DFT results

Formula & Symmetry & System & Method & Remark & Result & observed \\
\hline
tetragonal GaHfNbTi & P4mm, no. 99 & - & MACE-MPA-0 (machine-learned potential) & - & Voigt–Reuss–Hill shear modulus 47.14 GPa; VRH Young's modulus 126.0 GPa; elastic stiffness c11 164.2 GPa; elastic stiffness c12 121.9 GPa; elastic stiffness c13 96.62 GPa; elastic stiffness c33 194.2 GPa & - \\
triclinic ClHHg & P1, no. 1 & - & r²SCAN+D3(BJ) & without LO-TO splitting & highest-frequency Γ mode without LO–TO splitting 4378 cm^-1 & - \\
Pd8Te & I4/mmm & +1% uniaxial strain along [001] & HSE06 & - & cell volume per atom 15.5 Å³ per atom & - \\
tetragonal Al$_{2}$CoLaLi & P4/mmm, no. 123 & - & HSE06 & - & calculated band-gap energy 0.00 eV & - \\
rhombohedral Al$_{3}$BInP$_{5}$ & R3m, no. 160 & - & HSE06 & doubtful: it includes the strain energy of another functional's geometry & E$_{f}$ -0.38 eV per atom & - \\
cubic W & Pm$\bar{3}$n, no. 223 & -0.5% uniaxial strain along [110] & r2SCAN & - & cell volume per atom 16.1 Å³ per atom & unstrained W (Pm-3n): volume 16.42 Å³/atom (diffraction) \\
orthorhombic PtSiV & Pnma, no. 62 & - & r2SCAN & not the ground state & mean density of states in a window of roughly ±0.4 eV centred on E$_{F}$ 0.502 states/eV per atom; electron spin polarization in an energy window around E$_{F}$ 24.06 %; maximum spin magnetic moment on a single atom 1.081 μB & - \\
tetragonal Al$_{2}$MoZn & I4/mmm, no. 139 & - & rSCAN & - & mean density of states in a window of roughly ±0.2 eV centred on E$_{F}$ 0.073 states/eV per atom & - \\